DFT results

HSE gives SiGe$_7$ (space group P$\bar{4}$3m) (+2% (110) biaxial strain, out-of-plane dimension fixed) (remark: doubtful: the step to a band edge, which was taken from another method's bands, may not hold here) a calculated smallest direct gap of 0.452 eV.
Experiment gives LaRhO3 (Pnma) a band gap of 1.35 eV. WC predicts that LaRhO3 (space group R-3c) has a calculated smallest direct gap of 0.696 eV.
vdW-DF-cx predicts that La$_3$Si$_2$N$_3$O$_4$ (space group Immm) ((001)-plane biaxial strain: +1.5%) has a calculated smallest direct gap of 1.685 eV.
LDA+U predicts that GeZrO$_4$ (space group P$\bar{4}$m2) (in the unit cell of HfZrO$_4$) has a calculated smallest direct gap of 0.308 eV.
In the lab, Al2S3 (α, P61) shows a band gap of 4.1 eV (300 K). GW (G0W0 from PBE) predicts that Al$_2$S$_3$ (space group Cc) has a calculated smallest direct gap of 4.444 eV.
HSE gives Al$_7$GaN$_4$P$_4$ (space group Pm) (+1.5% [010]/[001] shear strain) (remark: doubtful: the step to a band edge, which was taken from another method's bands, may not hold here) a calculated smallest direct gap of 0.427 eV.
When In0.5Ga0.5N (alloy, wurtzite, P63mc) is measured, the band gap is 1.75 eV (film, 295 K, optical absorption). vdW-DF predicts that InGaN$_2$ (space group P3m1) (remark: doubtful: the gap is so narrow that the bands may be crossed or inverted) has a calculated smallest direct gap of 0.098 eV.
HSE gives In2Al2AsSb3 (space group Pmm2) a calculated smallest direct gap of 0.985 eV.
GW (G0W0 from PBE) predicts that Si$_5$Ge$_3$ (space group P$\bar{4}$3m) ((111)-plane biaxial strain: +1.2%) has a calculated smallest direct gap of 0.858 eV.
PBE0@PBE gives Li$_2$TaNbO$_6$ (space group R$\bar{3}$) a calculated smallest direct gap of 5.506 eV.
PBE0@PBE gives Li$_2$BaSrH$_6$ (space group P4/mmm) a calculated smallest direct gap of 3.629 eV.
HSE06@PBE gives Sr2PbSnF8 (space group P4mm) (on the lattice of Ba2PbSnF8) a calculated smallest direct gap of 4.622 eV.